DFT results

PW91 gives the (11-20) surface of TiAs (titanium arsenide) (No. 194) (film 9.1 angstroms in thickness) a theoretical band gap of 0.00 eV.

PBEsol gives cesium potassium gallium chloride (Cs2KGaCl6) (No. 216) (remark: doubtful: the cell and its end members may not have kept one structure) a Cs3GaCl6–K3GaCl6 mixing energy (Fm-3m endmembers as reference) of 33.10 meV/atom.

LDA gives the (010) surface of TiO2 (titanium dioxide) (No. 62) (film 7.5 angstroms in thickness) (remark: doubtful: it includes the strain energy of another functional's geometry) a specific surface energy of 0.57 J/m². Measurements on TiO2 (rutile, P42/mnm) find a mean surface energy of 2.2 J/m² (calorimetry).

PBEsol predicts that aluminum hafnium carbide (Al4Hf2C5) (No. 166) has a cell parameter a of 3.309 Å and a length of lattice vector c of 40.67 Å.

PBE gives the (100) surface of magnesium copper phosphide (MgCuP) (No. 62) (film 12.9 angstroms in thickness) (remark: doubtful: it includes the strain energy of another functional's geometry) a specific surface energy of 0.88 J/m².

LDA predicts that the Br_Se defect in ordered NbS1.5Se0.5 (No. 156) (1-in-4 replacement) (remark: doubtful: it includes the strain energy of another functional's geometry) has a ΔE_sub of -0.95 eV.

r2SCAN gives the (111) surface of Mo (molybdenum) (film 5.4 angstroms in thickness) a theoretical band gap of 0.00 eV. In experiments on bulk Mo (Im-3m), the band gap is 0 eV (a metal, no gap).

PBE predicts that SnSi2Ge3(11-20) (No. 156) (H-capped slab of thickness 8.2 Å) has an excess energy per unit surface area vs. the bulk and free H2 molecules of 0.206 J/m².

PBE0@PBE predicts that MgZn2S2Se(11-20) (No. 156) (film 5.9 angstroms in thickness) has a valence band maximum below the vacuum level of 7.07 eV.

PBE predicts that a (010) film of Fe2Co (about 8 Å thick ({110} on the underlying cubic axes)) has a magnetic moment of 2.32 μB per atom.

HSE06 predicts that Sc2Ge4TaNbO16 (No. 5) has a theoretical band gap of 4.49 eV.

PBE predicts that SrAg2Sn2 (I4/mmm) has a cell volume per atom of 26.4 Å³ per atom. Experimentally, it has a volume of 25.58 Å³/atom (diffraction).

PBEsol predicts that intermetallic MgPb (No. 51) has an average vF of 11.37 10⁵ m/s.

PBEsol gives the neutral C_i defect in fcc lithium (36-atom simulation cell) a maximum host-atom displacement Δr_max of 0.131 Å.

rVV10 predicts that ScGe2InTe5 (No. 156) has a cell parameter a of 4.279 Å, a length of lattice vector c of 17.20 Å, a crystal density of 5.741 g/cm³, a nearest-neighbor distance averaged over all atoms of 2.947 Å and an average distance d_avg from In to the 3 nearest atoms of 2.892 Å.

r2SCAN gives the Ge_Pb defect (site 1 of 4) in Pb6S5Se (No. 10) (1-in-12 replacement) a ΔE_sub of 1.17 eV.

HSE03 gives GaAlNP(11-20) (No. 156) (film 8.7 angstroms in thickness) a theoretical band gap of 1.35 eV.

PBE predicts that the (001) surface of YSc4N5 (I4/m) (4.6 Å film) has a valence band maximum below the vacuum level of 3.19 eV.

PBEsol gives Cs3RbSe6 (Cm) an average electron effective mass of 0.47 m0.

LDA gives the (0001) surface of Co2Ni (P-3m1) (6.0 Å film) a density of electronic states g(E) within roughly 0.2 eV on either side of the Fermi level of 1.356 states/eV per atom, a spin polarisation near the Fermi level of -78.07 % and a highest spin moment of any atom of 1.728 μB.

vdW-DF-C09 gives the (100) surface of FeB-type TiSi (Pnma) (9.7 Å film) (remark: doubtful: it includes the strain energy of another functional's geometry) a specific surface energy of 2.86 J/m².

SevenNet-l3i5 (machine-learned potential) gives the (100) surface of iron aluminum fluoride (FeAlF5) (No. 71) (film 9.0 angstroms in thickness) a specific surface energy of 0.62 J/m².

PBE+D3(BJ) gives a nanosheet of Ca2FeO3Cl (No. 129) (2L) a density of electronic states g(E) within roughly 0.2 eV on either side of the Fermi level of 0.363 states/eV per atom, a spin polarisation near the Fermi level of -71.30 % and a highest spin moment of any atom of 3.434 μB.

PBEsol predicts that SnSi5C6 (No. 156) has a theoretical largest energy gap near the Fermi level of 0.663 eV and a theoretical E_LUMO − E_HOMO of 0.663 eV.